DFT-PBEsol predicts that tetragonal ordered Sn0.5Ge0.5As (No. 122) (remark: without LO-TO splitting) has a highest optical phonon frequency at Γ of 248 cm^-1.
DFT-r2SCAN gives tetragonal Au-Ag-Pd-In compound Au2AgPdIn2 (No. 115) (remark: without LO-TO splitting) a highest optical phonon frequency at Γ of 162 cm^-1.
PET-MAD-S 1.6 (machine-learned potential) gives monoclinic PbAg2GeS2Se2 (No. 5) (remark: without LO-TO splitting) a highest optical phonon frequency at Γ of 350 cm^-1.
DFT-r2SCAN predicts that orthorhombic Ni-Pb compound Ni5Pb (No. 65) (lattice fixed to that of Ni5Ge) (remark: without LO-TO splitting) has a highest optical phonon frequency at Γ of 328 cm^-1.
MACE-MPA-0 (machine-learned potential) gives MgScPt (Cmcm) (remark: without LO-TO splitting) a highest optical phonon frequency at Γ of 346 cm^-1.
DFT-r2SCAN gives tetragonal cesium sodium osmium oxide CsNaOsO4 (No. 82) (lattice fixed to that of RbNaOsO4) (remark: without LO-TO splitting) a highest optical phonon frequency at Γ of 906 cm^-1.
rev-vdW-DF2 predicts that 2H-SnS2 (No. 164) (uniaxially strained by +0.8% along [11-20]) (remark: without LO-TO splitting) has a highest optical phonon frequency at Γ of 326 cm^-1. When unstrained SnS2 (P-3m1) is measured, the highest zone-centre phonon is 339 cm⁻¹ (single crystal, room-temperature far-infrared reflectivity).
DFT-PBEsol predicts that Ag2InGaSe2Te2 (C2) (remark: without LO-TO splitting) has a highest optical phonon frequency at Γ of 219 cm^-1.
DFT-r2SCAN predicts that alpha-GeTe (No. 160) (remark: without LO-TO splitting) has a highest optical phonon frequency at Γ of 159 cm^-1. Measurements on it find a highest zone-centre phonon of 140 cm⁻¹ (rhombohedral, A1 mode, Raman).
DFT-PBEsol predicts that tetragonal KLiSSe4 (No. 82) (remark: without LO-TO splitting) has a highest optical phonon frequency at Γ of 463 cm^-1.
DFT-r2SCAN predicts that rhombohedral Ba-Pt-Sn compound BaPtSn2 (No. 166) (remark: without LO-TO splitting) has a highest optical phonon frequency at Γ of 149 cm^-1.
DFT-r2SCAN predicts that trigonal LiRbTeI6 (No. 149) (remark: without LO-TO splitting) has a highest optical phonon frequency at Γ of 217 cm^-1.